Calculated properties

intermetallic CoNi5 (No. 189), +2% (0001) biaxial strain; r2SCAN meta-GGA; calculated electronic band gap: 0.00 eV
TiGeSi2O8 (No. 143); r²SCAN+rVV10 (remark: doubtful: it includes the strain energy of another functional's geometry); formation energy per atom: -2.75 eV per atom
silver gold thallium telluride (AgAuTl2Te8) (No. 2); HSE06 hybrid DFT; density of states within about 0.4 eV of the Fermi energy: 0.355 states/eV per atom
intermetallic ZrMnRh2 (No. 123); HLE17; density of states within about 0.4 eV of the Fermi energy: 0.421 states/eV per atom; maximum local spin moment: 4.241 μB
C10H10Cl4N2Pt (No. 12), at p = 6 GPa; r²SCAN+D3(BJ); cell volume per atom: 9.6 A^3/atom; vs measured: C10H10Cl4N2Pt (C2/m) at ambient pressure: volume 11.74 Å³/atom (173 K, diffraction)
calcium tin oxide (CaSn2O5) (No. 15); vdW-DF-cx; mh* (harmonic average over directions): 2.197 mₑ
BaMoF6 (R-3); r2SCAN meta-GGA; formation energy per atom: -3.23 eV per atom
titanium manganese selenide (TiMnSe4) (No. 12); r2SCAN meta-GGA; density of states within about 0.2 eV of the Fermi energy: 0.270 states/eV per atom; spin polarization P close to the Fermi level: 66.79 %; maximum local spin moment: 3.363 μB
P3Cl14Br (No. 87); DFT (PBEsol) (remark: doubtful); mh* (harmonic average over directions): 2.771 mₑ
intermetallic VPd6Au2 (No. 12); r2SCAN meta-GGA; net spin moment: 0.19 μB per atom
TaNb3As2N2 (Cm), at 4.5 GPa; r2SCAN meta-GGA; lattice constant a: 11.32 Å; unit-cell parameter b: 3.104 Å; c-axis lattice parameter: 6.528 Å; density: 9.582 g/cm^3; mean NN distance: 2.333 Å; minimum first-shell distance around N: 2.235 Å
Ti7Sn (I4/mmm), on the lattice of V7Sn; DFT (PBEsol); density of states within about 0.2 eV of the Fermi energy: 1.128 states/eV per atom; elastic stiffness coefficient c11: 275.3 GPa; elastic stiffness coefficient c12: 132.5 GPa; elastic stiffness coefficient c13: 235.8 GPa; elastic stiffness coefficient c33: 239.8 GPa; elastic stiffness coefficient c44: 70.02 GPa
Ba3Sr3Ir3Al2Ga (No. 8), +1.6% uniaxial deformation along [010]; r²SCAN+D3(BJ)-ATM+SOC; density of states within about 0.4 eV of the Fermi energy: 0.766 states/eV per atom
sodium iron aluminum hydride (NaFeAlH6) (No. 149), -1.5% (0001) biaxial strain; B3LYP; calculated electronic band gap: 3.58 eV
CdMnTe2 (Cm), -2% biaxial strain in the (001) plane; r2SCAN meta-GGA; largest Te–ligand distance in the first coordination shell: 2.830 Å; (001) out-of-plane strain: 1.786 %
calcium magnesium zinc silicide (CaMgZnSi2) (No. 119), cell parameters taken from CaAgZnSi2; HSE06 hybrid DFT; density of states within about 0.2 eV of the Fermi energy: 0.166 states/eV per atom; Voigt–Reuss–Hill shear modulus: 46.34 GPa; VRH Young's modulus: 116.5 GPa; elastic stiffness coefficient c11: 142.2 GPa; elastic stiffness coefficient c12: 42.31 GPa; elastic stiffness coefficient c13: 46.41 GPa
Y6Co4AgAu (I4/mmm); PBEsol+DMFT; largest lasting magnetic moment of any d shell in the paramagnetic regime: 0.384 μB; largest instantaneous d-electron local moment: 1.466 μB; mass enhancement factor: 1.560
Cs2AgGeBr5Cl (No. 107); HSE06 hybrid DFT (remark: without LO-TO splitting); highest Γ-point phonon frequency: 180 cm⁻¹
intermetallic Re3Pt12Cu (No. 123); rev-vdW-DF2 (remark: doubtful: it includes the strain energy of another functional's geometry); formation energy per atom: 0.02 eV per atom
Co6Ag (C2/m); MACE-MPA-0 (machine-learned potential) (remark: without LO-TO splitting); highest Γ-point phonon frequency: 222 cm⁻¹
intermetallic CrPt5 (No. 65); MACE-MPA-0 (machine-learned potential); formation energy per atom: -0.19 eV per atom
scandium silver oxide (ScAg2O4) (No. 88), +2% (001) biaxial strain; r2SCAN meta-GGA; cell volume per atom: 11.8 A^3/atom
intermetallic Pt4Au3 (No. 146); r²SCAN-L; calculated electronic band gap: 0.00 eV
barium yttrium carbide (Ba5YC6) (No. 12); v2-sregTM; density of states within about 0.4 eV of the Fermi energy: 1.167 states/eV per atom